First-principles data

DFT-r2SCAN gives ScHfZr6 (space group P-6m2) a lattice parameter a of 6.493 Å, a unit-cell parameter c of 5.120 Å, a density ρ of 6.847 g cm⁻³ and an average distance from each atom to its closest neighbor of 3.169 Å.
DFT-r2SCAN predicts that Sc6CN2 (space group C2/m) has a lattice parameter a of 14.28 Å, a b of 3.257 Å, a unit-cell parameter c of 6.569 Å, a density ρ of 3.470 g cm⁻³, an average distance from each atom to its closest neighbor of 2.233 Å and a β angle of the conventional unit cell of 104.1 °.
DFT-PBEsol predicts that Eu2Zn7Al (space group P-4m2) (remark: doubtful: the k-mesh, or the interpolation on it, may be too coarse) has a lattice parameter a of 4.177 Å and a unit-cell parameter c of 10.63 Å.
HSE06+D3 gives β-lead monoxide (space group Pbcm) (at 2 GPa) a lattice parameter a of 5.777 Å, a b of 5.462 Å, a unit-cell parameter c of 4.679 Å, a density ρ of 10.04 g cm⁻³, an average distance from each atom to its closest neighbor of 2.217 Å and a shortest Pb–X distance (X in the first shell) of 2.217 Å. In the lab, PbO (Pbcm) shows a = 5.489, b = 5.891, c = 4.775 Å (diffraction, on the paper's own axes). In the lab, PbO (orthorhombic, Pbcm) at ambient pressure shows a density of 9.71 g/cm³.
DFT-r2SCAN predicts that NbAs (space group I41md) has a lattice parameter a of 3.456 Å, a unit-cell parameter c of 11.78 Å, a density ρ of 7.919 g cm⁻³, an average distance from each atom to its closest neighbor of 2.625 Å, a shortest Nb–X distance (X in the first shell) of 2.625 Å and a distance from niobium to the furthest atom in its first coordination sphere of 2.629 Å. Experiment gives it a = 3.452, c = 11.673 Å (tetragonal NbAs-type, 300 K, powder XRD) and a density of 7.93 g/cm³ (tetragonal).
r²SCAN+D3(BJ) predicts that C18H10Cl2N2O4 (space group P21/c) (at 6 GPa) has a lattice parameter a of 11.81 Å, a b of 3.309 Å, a unit-cell parameter c of 16.93 Å, a density ρ of 2.156 g cm⁻³, an average distance from each atom to its closest neighbor of 1.198 Å and a ΔV/V_0 of -16.92 %.
DFT-r2SCAN predicts that CrFe2Ni9 (space group P4/mmm) has a lattice parameter a of 3.526 Å, a unit-cell parameter c of 10.56 Å, a density ρ of 8.752 g cm⁻³ and an average distance from each atom to its closest neighbor of 2.473 Å.
DFT-r2SCAN gives Ti4Al3 (space group P6/mmm) (uniaxial strain ε = -1% along [11-20]) a lattice parameter a of 5.139 Å, a unit-cell parameter c of 4.944 Å, a density ρ of 4.023 g cm⁻³, an average distance from each atom to its closest neighbor of 2.567 Å, a shortest Ti–X distance (X in the first shell) of 2.273 Å and a distance from titanium to the furthest atom in its first coordination sphere of 3.189 Å.